Computed values

With r²SCAN, we obtain for NaTi2O4 (space group P1) a theoretical density of 3.52 g/cm3, an E_hull (compound itself excluded from the hull) of 47 meV atom⁻¹ and a cohesive energy E_c of 6.10 eV/atom.
With r²SCAN, we obtain for RbAg3Cd(CN)6 (space group P312) a magnetic moment per atom of 0.0 μ_B/atom.
Calculations on Sn2BrF3 (space group Cmcm) with r²SCAN+rVV10 yield an E_form of -2.0 eV/atom.
With r²SCAN+U+rVV10, we obtain for Ba2FeO3Br (space group P4/nmm) an average volume per atom of 19 A^3/atom.
With GGA-PBE, we obtain for NdPtGe (space group Imm2) (remark: 4f moments left out) a magnetic moment per atom of 0.0 μ_B/atom.
With r²SCAN, we obtain for 9R-BaGeO3 an E_form of -2.4 eV/atom.
Calculations on SmZnGe (space group P63/mmc) with GGA-PBE yield a theoretical density of 7.47 g/cm3, an E_hull (compound itself excluded from the hull) of -67 meV atom⁻¹ and a D(E_F) of 0.25 per eV per atom.
Calculations on GdSbO4 (space group I41/a) with r²SCAN yield a theoretical density of 7.30 g/cm3, an E_hull (compound itself excluded from the hull) of 53 meV atom⁻¹ and a cohesive energy E_c of 5.51 eV/atom.
Calculations on Sr2SnWO6 (space group P21) (spin polarisation off) with r²SCAN+U yield an E_form of -2.5 eV/atom.
With r²SCAN, we obtain for Ti2O2F (space group C2/c) an average volume per atom of 11 A^3/atom.
With r²SCAN, we obtain for YbBi2O4Cl (space group P4/mmm) a magnetic moment per atom of 0.0 μ_B/atom. Measurements on it find a saturation moment per atom of 0.225 μB (tetragonal P4/mmm, powder, in a saturating field, 0.4 K, isothermal magnetization up to 70 kOe).
Calculations on ZrMoSi (space group Pnma) with the RPA on formation and cohesion (on PBEsol's orbitals) (remark: from hcp Zr) yield an ACFDT-RPA formation energy of -0.74 eV/atom.
Calculations on RaBaHf2O6 (space group Fm-3m) with DD-r²SCANH with spin-orbit coupling yield a smallest vertical gap relative to the band gap E_g, both from DD-r2SCANH of 0.00 eV.
With r²SCAN, we obtain for Fe3AlO6 (space group R3) an average volume per atom of 10 A^3/atom.
Calculations on LiCaAl4 (space group F-43m) with r²SCAN yield a theoretical density of 2.16 g/cm3, an E_hull (compound itself excluded from the hull) of 56 meV atom⁻¹, a cohesive energy E_c of 3.19 eV/atom and a D(E_F) of 0.60 per eV per atom.
With r²SCAN+rVV10, we obtain for GeC4F3 (space group P2) a theoretical density of 3.19 g/cm3, an E_hull (compound itself excluded from the hull) of 41 meV atom⁻¹, a cohesive energy E_c of 5.89 eV/atom and a D(E_F) of 0.00 per eV per atom.
With r²SCAN, we obtain for LaCoBeSi2 (space group I-4m2) a G of 77 GPa and a Young's modulus (Y) of 188 GPa.
With r²SCAN+U, we obtain for MnRhIr2O5F3 (space group Pmn21) a max. atomic moment of 4.23 μ_B, a magnetisation μ_0M of 0.00 T, an absolute DOS spin polarization at E_F of 0.0 % and a FM stabilisation energy against the most favourable competing order of -11 meV per magnetic atom.
With r²SCAN, we obtain for NaRuO3 (space group Cmcm) a magnetic moment per atom of 0.0 μ_B/atom.
Calculations on LiFe5S8 (space group P-42m) with r²SCAN yield a magnetic moment per atom of 0.4 μ_B/atom.
With r²SCAN, we obtain for CeCu2Si2 (space group I4/mmm) (spin polarisation off) a compression modulus of 124 GPa. Experimentally, CeCu2Si2 (I4/mmm) has a bulk modulus of 125 GPa.
Calculations on CoPd2 (space group Immm) with GGA-PBE yield a magnetic moment per atom of 0.9 μ_B/atom.
With PBE force theorem, Monte Carlo, we obtain for Sr2CrRuO6 (space group R-3) (transition: Curie) a Curie temperature from the magnetic force theorem of 618 K.
With GGA-PBE, we obtain for Cs4TlIn2 (space group I4/m) (spin polarisation off) an E_form of -0.1 eV/atom.